Hf2Zr5N7 in R-3m, -0.75% biaxial strain in the (0001) plane | DFT (PBE) | DOS near EF (about ±0.4 eV): 0.327 states/eV per atom | energy relative to the unstrained structure: 2.004 meV atom⁻¹ | average in-plane stress (tensile positive): -3.387 GPa
cubic Sr2PbHfO6 in Fm-3m | DFT-LDA | calculated energy band gap: 2.7 eV
tetragonal AgO in P42/mmc | r2SCAN meta-GGA | DOS near EF (about ±0.2 eV): 0.436 states/eV per atom | avg. Fermi velocity vF: 3.579 10⁵ m/s
SrCaPt3O8 in R3m | r2SCAN meta-GGA | direction-averaged hole mass mh (harmonic mean): 2.584 m_0
In3Ga2P2As3 in R3m, -0.5% biaxial strain in the (0001) plane | WC | volume: 25 Å^3/atom
tetragonal Li2ClF in P4/mmm | r2SCAN meta-GGA | ΔEf: -2.4 eV atom⁻¹
rhombohedral RuNi3GeSi3 in R3 | MACE-MPA-0 (machine-learned potential) | compression modulus: 180 GPa
Mo2SeTe3, sheet, -0.5% uniaxial strain in its plane, at right angles to a shortest lattice vector | r2SCAN meta-GGA (remark: doubtful) | CBM depth below vacuum: 3.6 eV
trigonal GeBi2In2Se7 in P-3m1 | rev-vdW-DF2 | volume: 27 Å^3/atom
monoclinic Cu5NiSn2 in Pm | DFT (PBEsol) | shortest Cu nearest-neighbour distance: 2.545 Å | maximum first-shell Cu–neighbour separation r_max: 2.883 Å
tetragonal Ca2MgPbGe2 in P-4m2, 33% unlike-species pairs, P-4m2 ordering | DFT (PBE) | DOS near EF (about ±0.4 eV): 0.278 states/eV per atom | energy relative to the P-4m2 ordering with 100% unlike pairs: 69.53 meV atom⁻¹
tetragonal Ba2ZrTe4 in I4/mmm, (001) in-plane biaxial strain of -2.4% | r2SCAN meta-GGA (remark: doubtful) | DOS near EF (about ±0.2 eV): 0.062 states/eV per atom
ordered As2Se1.5S1.5, freestanding sheet, uniaxially strained by +4% along a shortest lattice vector | DFT (PBEsol) (remark: doubtful) | CBM depth below vacuum: 3.7 eV
HfS2, freestanding sheet, uniaxially strained by -1% along a shortest lattice vector | HSEsol | ionization potential: 7.0 eV
rhombohedral InAlNSb in R3m, -1.5% axial strain in the [1-100] direction | PET-MAD-S 1.6 (machine-learned potential) | energy relative to the unstrained structure: 0.968 meV atom⁻¹ | σ (uniaxial, tension positive): -1.004 GPa
cubic Mn3SnC in Pm-3m | LAK | magnetic moment per atom: 1.8 μB/atom; vs observed: saturation moment per atom 0.234 μB (cubic antiperovskite, powder, 5 K, SQUID magnetization)
half-Heusler TiPtGe in F-43m | DFT (PBEsol) | volume: 17 Å^3/atom
Mg2AsCl in R3m, -1.5% biaxial strain in the (0001) plane | PBE+D3 | energy relative to the unstrained structure: 2.976 meV atom⁻¹ | average in-plane stress (tensile positive): -1.258 GPa
rhombohedral V2Te3 in R-3, (0001) in-plane biaxial strain of -1% | DFT-LDA | DOS near EF (about ±0.2 eV): 1.208 states/eV per atom | spin polarisation in the vicinity of the Fermi level: 69.60 % | max. atomic spin moment ms: 1.823 Bohr magnetons
hexagonal ordered W0.75Mo0.25Se2 in P-6m2, with the lattice vectors of W3MoS8 | r2SCAN+rVV10 | ⟨dNN⟩: 2.496 Å | average nearest-neighbor distance at the 3-coordinate Se site: 2.496 Å
GeSSe, freestanding sheet | MACE-MPA-0 (machine-learned potential) (remark: without LO-TO splitting) | top zone-centre optical mode: 304 cm⁻¹
MnBiO4 in Cmcm | rSCAN | DOS near EF (about ±0.4 eV): 0.492 states/eV per atom
monoclinic HfZrTiN3 in C2/m, (001) in-plane biaxial strain of +1% | DFT (PBEsol) | volume: 11 Å^3/atom
rutile FeF2 | HSE06 hybrid DFT | calculated minimum direct band gap: 3.772 eV | max. atomic spin moment ms: 3.451 Bohr magnetons; vs observed: ordered moment 4 μB (for Fe, 23 K)
orthorhombic Na2FeAlF7 in Imma | PBE+U | magnetic moment per atom: 0.0 μB/atom; vs observed: saturation moment per atom 0.0291 μB (spontaneous moment, extrapolated to 0 K, magnetisation)
ZnPbCl6 in R-3 | MACE-MPA-0 (machine-learned potential) | c44: 13.83 GPa | isotropic Poisson ratio (VRH): 0.244 | vL (polycrystal): 3.005 km s⁻¹ | shear sound speed (polycrystalline): 1.748 km s⁻¹ | Debye temperature from elastic wave velocities: 194.4 K
hexagonal Ta2N in P-31m | DFT (PBEsol) | DOS near EF (about ±0.2 eV): 0.334 states/eV per atom
cubic HfZn2 in Fd-3m, with the lattice vectors of HfW2 | DFT (PBEsol) | lowest optical-branch frequency at the BZ center (negative for an imaginary mode): 70.63 cm⁻¹
cubic ScNiP in F-43m | WC | CBM effective mass: 1.13 m_0
trigonal GaBNP in P3m1, under 2 GPa | r2SCAN+rVV10 | DOS near EF (about ±0.2 eV): 0.136 states/eV per atom
trigonal LiSbTe2 in P-3m1 | MACE-MPA-0 (machine-learned potential) (remark: without LO-TO splitting) | top zone-centre optical mode: 199 cm⁻¹
rutile HfO2 | DFT (PBE) | calculated minimum direct band gap: 4.018 eV; vs observed: HfO2 (phase not stated): smallest direct gap 5.9 eV